When rhombohedral H2ZrTeO6 (R-3) is calculated with GGA-PBEsol, the computed minimum direct band gap is 3.226 eV.

When trigonal MoReS2Te2 (P3m1) (-0.8% [0001] uniaxial strain) is calculated with PBE+D3(BJ), the average volume per atom is 20 Å³ per atom.

When hexagonal antimony (Sb) (P63/mmc) is calculated with GGA-PBEsol, the average volume per atom is 26 Å³ per atom. When Sb (P63/mmc) is measured, the volume is 25.11 Å³/atom (diffraction).

We ran PBE0 on zinc-blende aluminum antimonide (-0.8% [110] uniaxial strain) and found that its computed minimum direct band gap is 2.772 eV. Measurements on unstrained AlSb (F-43m) find a smallest direct gap of 2.15 eV.

We ran DFT-LDA on InBN2 (P-6m2) and found that its average volume per atom is 14 Å³ per atom.

When YCrGe3 (P63/mmc) is calculated with r²SCAN, the magnetic moment is 0.3 μB/atom.

When trigonal CdZn2Se3 (P3m1) (+1% [11-20] uniaxial strain) is calculated with PBE0@PBE, the computed minimum direct band gap is 2.388 eV.

When orthorhombic KFeCrF6 (Imma) is calculated with r²SCAN, the magnetic moment is 0.0 μB/atom.

We ran MACE-MPA-0 (machine-learned potential) on orthorhombic Sn2GeSiO8 (Cmmm) (remark: without LO-TO splitting) and found that its ω_max(Γ) is 780 1/cm.

When monoclinic LaPb2TaO6 (C2/m) ((001) plane strained biaxially by -3%) is calculated with GGA-PBEsol, the average volume per atom is 15 Å³ per atom.

When trigonal AuAlO2 (P3m1) is calculated with GGA-PBEsol, the computed band-gap energy is 0.0 eV.

When GeZrO3 (Pm-3m) is calculated with HSE, the computed band-gap energy is 2.5 eV.

When γ-TiCu (P4/nmm) (+1.5% strain along [110], no Poisson relaxation) is calculated with EAM (force field), the energy relative to the unstrained structure is 1.903 meV per atom and the uniaxial normal stress (compression negative) is 2.660 GPa.

We ran GGA-PBEsol on orthorhombic PdNi2 (Immm) and found that its magnetic moment is 0.5 μB/atom.

When cubic SrTiO3 (Pm-3m) (+1% biaxial strain in the (001) plane) is calculated with GGA-PBEsol, the energy relative to the unstrained structure is 2.576 meV per atom and the mean in-plane stress (negative in compression) is 3.708 GPa.

We ran DFT-LDA on a two-dimensional crystal of antimony tritelluride (Sb2Te3) (ε_biax = -1% in plane) (remark: without LO-TO splitting) and found that its ω_max(Γ) is 184 1/cm.

When a two-dimensional crystal of nickel monoxide (NiO) (in-plane uniaxial ε = +2.4%, ⊥ shortest lattice translation, other dimensions kept constant) is calculated with RPBE, the E_vac − E_F is 4.5 eV.

When rhombohedral CoNi3Ge4 (R3) is calculated with GGA-PBEsol, the calculated density is 8.788 g/cc, the ⟨d_NN⟩ is 2.405 angstrom, the lattice parameter a is 6.552 angstrom, the c lattice constant is 8.014 angstrom and the avg. NN distance at the Ge site (13 neighbors) is 2.661 angstrom.

When monoclinic CrFeB8 (P2/m) (+3% [100] uniaxial strain) is calculated with GGA-PBEsol, the lattice parameter a is 4.712 angstrom, the length of lattice vector b is 2.900 angstrom, the c lattice constant is 5.333 angstrom, the calculated density is 4.429 g/cc, the ⟨d_NN⟩ is 1.775 angstrom and the smallest first-neighbour distance of chromium is 2.029 angstrom.

When trigonal Hg2Zn2S3Se (P3m1) is calculated with GGA-PBEsol, the calculated density is 6.384 g/cc, the ⟨d_NN⟩ is 2.408 angstrom, the lattice parameter a is 3.984 angstrom and the avg. NN distance at the Hg site (4 neighbors) is 2.553 angstrom.

We ran GGA-PBEsol on orthorhombic Y2PF3 (Cmmm) (remark: without LO-TO splitting) and found that its ω_max(Γ) is 513 1/cm.

We ran GGA-PBE on NbMoN2 (P-3m1) (+1% biaxial strain in the (0001) plane) and found that its density of states within about 0.2 eV of the Fermi energy is 0.406 states/eV per atom and its Fermi velocity averaged over the Fermi surface is 5.775 10⁵ m/s.

When orthorhombic NbMo (Cmmm) (applied [010]–[100] shear of +0.75%) is calculated with GGA-PBEsol, the computed band-gap energy is 0.0 eV.

We ran GGA-PBEsol on rhombohedral Ta2CSi (R-3m) (remark: doubtful: it includes the strain energy of another functional's geometry) and found that its enthalpy of formation is -0.4 eV/atom.